* hexagonal Y3CuSnSe7 [P63], temperature: 900, bands: hse06, doping: 19: r2SCAN's bands fitted to HSE06's (with spin-orbit coupling) HSE06+SOC band gap of the bands used (negative for band overlap) 1.87 eV
* SrCa2Zn2 [Cmmm]: DFT (r2SCAN) r2SCAN resistivity of a square wire of width 8 nm at room temperature, including any spin-orbit correction 20.5 μΩ-cm, Drude relaxation time at room temperature 12.95 fs, Ziman resistivity ρe-ph at T = 77 K (r²SCAN plus SOC correction, if any) 4.09 μΩ-cm, r2SCAN plasma frequency 4.29 eV, temperature coefficient of the phonon-limited resistivity at room temperature (r2SCAN, with any spin-orbit correction) 0.347 % per K, ratio of worst-direction to best-direction resistivity in r2SCAN, after any SOC correction 2.84
* tetragonal ZrOTe [P4/nmm], temperature: 300: Boltzmann equation in the hybrid HSE06+D3 average κL at room temperature (HSE06, BTE) 11.31 W/m-K, κL along the lowest-κ direction at room temperature (HSE06, BTE) 2.81 W/m-K, HSE06 Boltzmann-transport lattice thermal conductivity anisotropy (highest/lowest direction) at room temperature 5.54, mean relative phonon linewidth at room temperature (BTE, HSE06) 1.30 %, wave-like tunneling fraction of κL at room temperature from the Boltzmann transport equation with HSE06 1.00 %
* Sr4As2O [I4/mmm]: r2SCAN+rVV10 mean atomic volume 27.1 Å³/atom
* monoclinic Ti8C2N3 [C2/m]: DFT (r2SCAN) rigidity modulus 111 GPa, elastic modulus 279 GPa
* orthorhombic Rb2Tl2Br5 [Ima2]: r2SCAN+rVV10 spin polarization P of the electric current (P < 0 for minority spin) 0.00 %, root-mean-square band velocity at EF 6.34 10⁵ m/s, lowest intraband plasma frequency over all polarization directions 0.63 eV, ρλ product 102.1 10⁻¹⁶ Ω m², ρ × λ (best axis) 67.1 10⁻¹⁶ Ω m², ρλ along the worst axis 791.8 10⁻¹⁶ Ω m²
* hexagonal YCo3Ga2 [P6/mmm]: r2SCAN+DMFT at 600 K with a fixed double counting sensitivity of the electrical resistivity to a factor-of-ten decrease in the assumed scattering rate 63 %
* monoclinic BaTe4O9 [C2/c]: a photodiode's simulation (drift-diffusion, with HSE06's gap and AMSET on r2SCAN's bands) photodetector bandwidth 0.93 GHz, η × f_3dB 0.93 GHz, J_sat 127.5 A/cm², quantum efficiency at a wavelength of 193 nm 100 %
* hexagonal Sc2ZnS [P63/mmc]: DFT (r2SCAN) total magnetic moment per atom 0.00 μB/atom
* Li2VF4 [Imma]: DFT (r2SCAN) total magnetic moment per atom 0.00 μB/atom
* tetragonal Li2HgSnTe4 [I-42m]: hybrid DFT (HSE06) calculated lowest direct bandgap 1.24 eV
* Mg2CdSe3 [Cmc21]: DFT (r2SCAN) compression modulus 50 GPa
* B2 ScRu: DFT (r2SCAN) spin polarization P of the electric current (P < 0 for minority spin) 0.00 %, lowest intraband plasma frequency over all polarization directions 7.64 eV, highest Drude plasma frequency along any direction 7.64 eV, ρλ product 6.5 10⁻¹⁶ Ω m², ρ × λ (best axis) 6.5 10⁻¹⁶ Ω m², ρλ along the worst axis 6.5 10⁻¹⁶ Ω m²
* hexagonal AgI [P63mc]: an optimally tuned hybrid (PBE-based, with a spin-orbit correction) calculated difference between the minimum direct gap and the fundamental gap with the optimally tuned hybrid functional 0.00 eV
* tetragonal MnAl2Si [P42/mnm]: DFT (r2SCAN) crystallographic density Dx 3.76 g/cm3, formation energy ΔEcp relative to the most competing phases 86 meV per atom, atomization energy per atom 3.93 eV/atom
* orthorhombic Rb2S3 [Cmc21]: DFT (PBEsol) compression modulus 15 GPa
* orthorhombic Sr2Ni5Zn5 [Pmmm]: DFT (r2SCAN) formation energy per atom -0.20 eV/atom
* monoclinic La3SmCr4O12 [Pm]: r2SCAN+U (remark: 4f moments left out) site magnetic moment (max.) 2.37 μB, magnetic polarization J 0.00 T, energy gain of the FM state over the most stable alternative spin configuration -55 meV per magnetic atom
* orthorhombic PbReO4Cl [Pmn21]: r2SCAN+rVV10 mean atomic volume 16.6 Å³/atom; vs expt.: volume = 17.10 Å³/atom (173 K, diffraction)
* rhombohedral LuSc(BO3)2 [R-3]: DFT (r2SCAN) high-frequency dielectric constant ε∞ (r2SCAN) 3.44
* TaW7 [Im-3m], spin-orbit: if heavy: the bands' velocities (r2SCAN, with PBEsol's spin-orbit correction) r2SCAN plasma energy including any spin-orbit correction 6.41 eV
* monoclinic Gd2MoO6, (4 2 -1) face: DFT (r2SCAN) VBM depth below vacuum 6.33 eV
* monoclinic Ag5ScF8 [C2]: DFT (r2SCAN) mean atomic volume 14.6 Å³/atom
* tetragonal Li2MgGeTe4 [I-4], (1 0 1) face: r2SCAN+rVV10 (remark: may be polar) γ_surf 0.46 J m-2
* HfTiAl [P63/mmc], (21-30) surface: DFT (r2SCAN) γ_surf 2.18 J m-2
* hexagonal Zr2CBi [P63/mmc]: the Boltzmann equation for a metal (r2SCAN, scaled by Ziman's formula, with PBEsol's spin-orbit correction) Ziman resistivity ρe-ph at T = 77 K (r²SCAN plus SOC correction, if any) 4.10 μΩ-cm
* Sb2Se [P-3m1]: r2SCAN+D4 compression modulus 34 GPa
* Heusler Ni2MnSb [Fm-3m], (1 1 0) face: DFT (PBEsol) γ_surf 1.23 J m-2
* orthorhombic CaV4O6 [Cmcm]: DFT (r2SCAN) compression modulus 177 GPa
* β-InSe [P63/mmc]: r2SCAN+rVV10 formation energy per atom -0.65 eV/atom; vs expt.: InSe (phase not stated): formation enthalpy = -28 kcal/mol (298 K)
* orthorhombic LaAl [Cmcm], (1 1 1) face: r2SCAN+rVV10 γ_surf 1.21 J m-2
* rhombohedral Ba3CaSi8 [R32]: DFT (r2SCAN) mean atomic volume 24.4 Å³/atom